According to r²SCAN0, sodium chlorate (NaClO₃) (space group P2₁3) has a computed smallest direct gap of 8.84 eV.
According to QSGW, cadmoindite (cadmium indium sulfide) (geometry optimized with r2SCAN) has a computed smallest direct gap of 2.91 eV. In experiments on it, the smallest direct gap is 2.62 eV (spinel, 300 K, allowed transition, optical).
According to r²SCAN+D4, β-silver iodide (space group P6₃mc) has a computed smallest direct gap of 1.86 eV. Measurements on it find a band gap of 2.8 eV.
According to B3LYP, magnesite (magnesium carbonate) has a computed smallest direct gap of 7.99 eV.